Simulation summary

niobium manganese silicide (NbMnSi) (P-62m) was studied in r²SCAN, where its cell volume per atom equals 14.4 A^3/atom. Experiment gives it a volume of 14.07 Å³/atom (diffraction).

Within PBEsol+DMFT at 600 K with a fixed double counting, paramagnetic, zirconium iron silicide (ZrFeSi) (Pnma) is found to have a DMFT spectral gap in the paramagnetic state of 0.0 eV, a DMFT mass renormalization of 2.91, a Sommerfeld coefficient γ per formula unit from DMFT of 35.9 mJ/(mol K²), a maximum instantaneous local moment along a single axis (DMFT) of 2.11 Bohr magnetons and a largest screened local moment along one axis from paramagnetic DMFT of 1.36 Bohr magnetons.

The (211) surface of LaCu (Pnma) was studied in r²SCAN, where its WF equals 2.95 eV.

Within r2SCAN+rVV10, the (11-22) surface of Al1 Sb1 Te1 Zn1 (P3m1) is found to have a surface formation energy of 0.69 J m-2.

The (100) surface of strontium zinc rhenium oxide (Sr<sub>2</sub>ZnReO<sub>6</sub>) (I4/m) was studied in r²SCAN, where its WF equals 3.85 eV.

K2Ag3Pb2O6 (P-31m) was studied in r²SCAN, where its net spin moment equals 0.00 μB per atom.

Within r²SCAN, the (101) surface of ZrTi<sub>2</sub>Al<sub>5</sub> intermetallic (I4/mmm) is found to have a WF of 4.25 eV.

The (221) surface of Heusler MgNi<sub>2</sub>In (without spin polarization) was studied in PBEsol, where its surface formation energy equals 1.50 J m-2.

Within PET-OMat corrected by r2SCAN, by classical dynamics at 300 K, calcite-type vanadium borate (R-3c) is found to have a linear thermal expansion coefficient at 300 K from molecular dynamics with a DFT-corrected potential of 8.2 10⁻⁶/K.

Within AFQMC on cohesion (with the RPA's size correction), MgB<sub>4</sub> (magnesium tetraboride) (Pnma) is found to have an E<sub>coh</sub> (AFQMC) of 5.25 eV atom⁻¹ and a proportion of the cohesion energy arising from correlation effects of 28 %.

manganese fluoride (MnF<sub>6</sub>) (P-1) was studied in r2SCAN+U, where its largest atom-resolved magnetic moment equals 1.40 Bohr magnetons, its magnetic polarization J equals 0.14 T and its energy of the lowest non-ferromagnetic order relative to the ferromagnetic state equals 11 meV per magnetic atom.

The (210) surface of Ni2GeP (Pbcm) (no spin) was studied in r²SCAN, where its WF equals 5.00 eV.

Within r²SCAN, MgRh2P (Pnma) is found to have a net spin moment of 0.00 μB per atom.

Within r2SCAN+rVV10, La1 O6 Ru1 Sr1 Zn1 (Pc) is found to have a net spin moment of 0.00 μB per atom.

Ti<sub>5</sub>In<sub>4</sub>Ga intermetallic (P4/mmm) was studied in PBEsol+DMFT at 600 K with a fixed double counting, paramagnetic, where its DMFT spectral gap in the paramagnetic state equals 0.0 eV, its DMFT mass renormalization equals 1.50, its Sommerfeld coefficient γ per formula unit from DMFT equals 32.0 mJ/(mol K²), its maximum instantaneous local moment along a single axis (DMFT) equals 1.71 Bohr magnetons and its largest screened local moment along one axis from paramagnetic DMFT equals 0.50 Bohr magnetons.

fluorite-type SrCl2 (Fm-3m) was studied in HSE06, where its calculated smallest valence-to-conduction band separation at the same k-point equals 6.83 eV. Experiment gives SrCl2 (Fm-3m) a band gap of 7.5 eV (Cl K and L2).